Computed values

Calculations on triclinic AgCu$_2$NiF$_7$ in P$\bar{1}$ with PBE+U yield a net spin moment of 0.09 μ_B/atom.

Calculations on trigonal ordered Mg$_{0.5}$Hg$_{0.5}$O in P3m1 with hybrid DFT (HSE06) yield a theoretical min. direct gap of 0.963 eV.

Calculations on GaScBN3 in P3m1 (on the lattice of GaAlBN3) with PBE0 yield a theoretical min. direct gap of 4.486 eV.

Calculations on tetragonal Cu$_4$GaTaO$_8$ in I$\bar{4}$m2 with DFT-LDA (remark: doubtful: the run may have ended in a false, metastable or unconverged electronic or spin state) yield a net spin moment of 0.00 μ_B/atom.

Calculations on cubic VZn$_3$ in Pm$\bar{3}$m (biaxial ε$_∥$ = -4.5%, (001) plane) with DFT (PBE) yield a cell volume per atom of 13.3 Å³/atom. Experimentally, unstrained VZn3 (Pm-3m) has a volume of 14.24 Å³/atom (diffraction).

With SevenNet-0+D3(BJ) (machine-learned potential), we obtain for monoclinic ScCu$_3$In$_2$O$_6$ in C2/m a formation energy from the elements of -1.58 eV per atom.

Calculations on Mn$_2$AlB$_2$ MAB phase (ε_[100] = +0.5%, uniaxial) with PET-OMat-S (machine-learned potential) yield a strain-induced change in total energy of 0.258 meV/atom and a uniaxial stress (tension positive) of 1.812 GPa.

With PET-OMat-S+D3(BJ) (machine-learned potential), we obtain for monoclinic GeHf$_2$N$_4$ in Pm a wavenumber of the lowest-lying optical phonon at the Brillouin zone centre (negative if imaginary) of -147.4 cm^-1.

Calculations on Cd4TeSeS2 in Cm with SevenNet-l3i5 (machine-learned potential) yield a compression modulus of 46 GPa.

Calculations on diamond cubic Si in Fd$\bar{3}$m with DFT (PBEsol) yield a ν$_{VRH}$ of 0.231, an empirically estimated Vickers hardness of 9.299 GPa, a longitudinal wave speed c$_L$ in a polycrystal of 8.695 km s⁻¹, an aggregate shear-wave velocity V$_S$ of 5.144 km s⁻¹ and a Debye temperature Θ$_D$ from the average sound velocity of 624.6 K. Measurements on it find a Poisson's ratio of 0.22 (polycrystal, polysilicon), a Vickers hardness of 12 GPa, a longitudinal speed of sound of 9.04 km/s, a transverse speed of sound of 5.344 km/s (cubic, 0 K) and a Debye temperature of 650 K (diamond).

Calculations on monoclinic TaMoO$_4$ in P2$_1$/c (under +1.12% shear between [001] and [010]) with DFT (PBE) yield a net spin moment of 0.49 μ_B/atom.

Calculations on hexagonal CoIn$_2$TiO$_6$ in P$\bar{6}$m2 with PET-OMat-S (machine-learned potential) yield a polycrystalline shear modulus in the Voigt-Reuss-Hill approximation of 51.52 GPa, a VRH-averaged elastic modulus E of 138.1 GPa, an elastic stiffness constant C$_{11}$ of 226.8 GPa, an elastic stiffness constant C$_{12}$ of 142.0 GPa, an elastic stiffness constant C$_{13}$ of 100.5 GPa and an elastic stiffness constant C$_{33}$ of 179.8 GPa.

With DFT (PBEsol), we obtain for FeCo4 in I4/mmm a net spin moment of 1.76 μ_B/atom. When Fe0.2Co0.8 (alloy) is measured, the saturation moment per atom is 1.95 μB.

Calculations on rhombohedral Mn$_2$HfSnO$_6$ in R3 with LDA+U (remark: doubtful) yield a harmonic mean of the directional hole effective masses of 2.125 mₑ.

With MS2, we obtain for rhombohedral Li$_2$ScNbRh$_4$ in R$\bar{3}$m (remark: doubtful: it includes the strain energy of another functional's geometry) a formation energy from the elements of -0.46 eV per atom.

With HSE06@PBE, we obtain for rhombohedral Cs$_3$InI$_3$Br$_3$ in R3m (P = 1 GPa) a theoretical min. direct gap of 3.247 eV.

With DFT (PBE), we obtain for VWC in Pmn21 (+0.8% uniaxial strain along [100]) a cell volume per atom of 11.8 Å³/atom.

Calculations on orthorhombic CdZnSnO$_4$ in Imma (ε_[100] = -4.5%, uniaxial) with DFT (PBE) yield a theoretical min. direct gap of 0.569 eV.

With DFT (PBEsol), we obtain for TiRu2Al in Fm-3m (on the lattice of TiNi2Al) a nearest-neighbor distance averaged over all atoms of 2.524 Å and a mean distance between the ruthenium site and the 8 closest atoms of 2.524 Å.

With PW91, we obtain for a sheet of CdMnCl$_4$ a theoretical band gap E$_g$ of 2.30 eV.

Calculations on alpha-PbO2-type SnO$_2$ with PBEsol0 yield a theoretical band gap E$_g$ of 3.65 eV. Measurements on SnO2 (Pbcn) find a band gap of 3.74 eV (film, optical transmission).

With DFT (PBE), we obtain for Ba2SnTiO6 in P4/mmm (started as Pmmm) a formation energy from the elements of -2.61 eV per atom.

Calculations on trigonal ordered In$_{0.25}$Ga$_{0.75}$N in P3m1 with DFT (PBEsol) yield a theoretical band gap E$_g$ of 0.69 eV. Measurements on In0.25Ga0.75N (alloy, wurtzite, P63mc) find a band gap of 2.71 eV (film, spectroscopic ellipsometry).

With PBE+rVV10L, we obtain for a sheet of MoZrTiS$_6$ a DOS within ~0.2 eV of E$_F$ of 0.513 states/eV per atom, a degree of spin polarisation around E$_F$ of 22.78 % and a highest spin moment of any atom of 0.989 μ_B.